Simulation summary

Task: estimate the HSE06 result for the (11-20) surface of Ta2N (space group P-31m) (5.3 Å film).
Answer: vacuum work function 3.87 eV

Q: What does PBEsol give for HfNbTi₂O₈(1 0 0) (space group Cmmm) (film 9.9 angstroms in thickness)?
A: The magnetic moment per atom is 0.07 Bohr magnetons per atom.

Task: estimate the HSE06 result for MgZr₅Zn₄(1 0 1) (space group P4/mmm) (film 13.0 angstroms in thickness) (remark: doubtful: it includes the strain energy of another functional's geometry).
Answer: surface energy per unit area 1.78 J m⁻²

Task: estimate the MS1 result for Pd incorporated on the Mg sublattice in geikielite (magnesium metatitanate) (1 in every 8 substituted) (remark: doubtful: it includes the strain energy of another functional's geometry).
Answer: substitution energy E_sub 5.98 eV

Task: estimate the LDA result for Cd₆SnO₈ (space group Fm3̄m) (remark: doubtful: it includes the strain energy of another functional's geometry).
Answer: ΔH_f -1.39 eV/atom

Task: estimate the HSE06 result for chalcopyrite CuBSe₂.
Answer: volume per atom 17.0 A^3/atom

Q: What does HISS give for the (100) surface of SrZnOTe (space group Cmc21) (6.4 Å film) (remark: doubtful: it includes the strain energy of another functional's geometry)?
A: The surface energy per unit area is 0.44 J m⁻².

Q: What does HSE12 give for Ruddlesden-Popper barium orthostannate?
A: The theoretical band gap is 4.90 eV.

Q: What does PBEsol give for a neutral Si-on-Sn antisite (next to 3 C and 1 Si) in Sn₂Si₉C (space group P3m1) (pure-element reservoirs, 36-atom supercell)?
A: The energy of formation is -0.04 eV.

Q: What does HSE03 give for the (010) surface of Sc2Se3 (space group P21/m) (5.7 Å film)?
A: The electron affinity is 3.95 eV.

Task: estimate the r2SCAN result for Mn₄GaAl₅ (space group C2/m).
Answer: density of states within about 0.2 eV of the Fermi energy 0.438 states/eV per atom, spin polarization near E_F -21.26 % and maximum spin magnetic moment on a single atom 3.112 μB

Task: estimate the PBEsol result for V2GaB (space group R3m).
Answer: volume per atom 12.3 A^3/atom

Q: What does PBEsol give for Yb2AgAuIn4 (space group Amm2)?
A: The shear modulus (VRH average) is 33.37 GPa, the Young's modulus E in the Hill approximation is 85.95 GPa, the frequency of the highest optical mode at Γ in the computed cell is 157.1 cm⁻¹, the energy of mixing ΔE_mix (reference states: YbAuIn₂ and YbAgIn₂, both in space group Cmcm) is 2.509 meV atom⁻¹, the Voigt-Reuss-Hill Poisson ratio ν_VRH is 0.288 and the speed of sound (longitudinal, polycrystalline) is 3.322 km s⁻¹.

Q: What does PET-MAD-S 1.6 (machine-learned potential) give for a neutral Si-on-Ge antisite in Si₄C₃Ge (space group Pm) (pure-element reservoirs, 32-atom supercell)?
A: The energy of formation is -0.34 eV.

Task: estimate the HSE06 result for Al incorporated on the Ni sublattice in NiCl₂ (nickel(II) chloride) (space group P6₃mc) (1 in every 18 substituted).
Answer: theoretical maximum bandgap in the neighbourhood of the Fermi energy 0.745 eV, net spin magnetic moment per cell 33 μB and maximum spin magnetic moment on a single atom 1.631 μB
As measured, undoped NiCl2 (R-3m) has a band gap of 4.7 eV (single crystal, 100 K, photoconductivity).

Q: What does TASK give for P incorporated on the O sublattice (site 1 of 4) in SrGa₄O₇ (space group C2/c) (1 in every 14 substituted) (remark: doubtful)?
A: The net spin magnetic moment per cell is 0.500 μB and the maximum spin magnetic moment on a single atom is 0.185 μB.